compound, space group, case, theory, remark, V/N [Å³ per atom], lab value
rhombohedral NbSeS, R-3m, -, r2SCAN+D3(BJ), -, 21.0, -
Ba2MnGa2O6, R-3m, at 5 GPa, r2SCAN meta-GGA, -, 14.0, -
tetragonal TaV6, I4/mmm, -, DFT (PBEsol), -, 13.7, -
ScInS2, P63/mmc, -, HSE06 hybrid DFT, -, 22.6, -
tetragonal Fe4Ni2ZnGa, P-4m2, -, DFT (PBEsol), -, 11.3, -
hexagonal NaCuSe, P6_3/mmc, -, WC, -, 20.1, NaCuSe (P4/nmm): volume 19.11 Å³/atom (diffraction)
monoclinic C2H8MgN2O4S2, P2_1/c, under 8 GPa pressure, r2SCAN+rVV10, -, 9.0, -
monoclinic C8H28F10N4O2Ti2, P2_1/c, under 2.5 GPa pressure, DFT (PBEsol), not the ground state; doubtful, 7.5, "C8H28F10N4O2Ti2 (P21/c) at ambient pressure: volume 8.26 Å³/atom (293 K, diffraction)"
SnBiSe3, R-3, -0.8% biaxial strain in the (0001) plane, PET-OMat-S+D3(BJ) (machine-learned potential), -, 28.3, -
Al4Zr2C5, R-3m, +1% uniaxial strain along [1-100], r2SCAN meta-GGA, -, 12.1, unstrained Al4Zr2C5 (R3m): volume 11.86 Å³/atom (diffraction)
In2GaBAs4, I-42m, -, r2SCAN+SOC, -, 22.8, -
rhombohedral TlGa3Al3Sb7, R3m, -, PET-OMat-S+D3(BJ) (machine-learned potential), -, 30.0, -
cubic Ni3In, Pm-3m, ferromagnetic (111) planes stacked antiferromagnetically, DFT (PBEsol), -, 12.4, -
rhombohedral Al3Se2, R-3m, -, HSE06 hybrid DFT, -, 19.7, -
tetragonal Sc2FeAl4Ge2, I4/mmm, -, MACE-MPA-0 (machine-learned potential), -, 17.2, -
orthorhombic VW2Si6, Immm, +1.6% strain applied along the [100] axis, r2SCAN meta-GGA, -, 13.2, -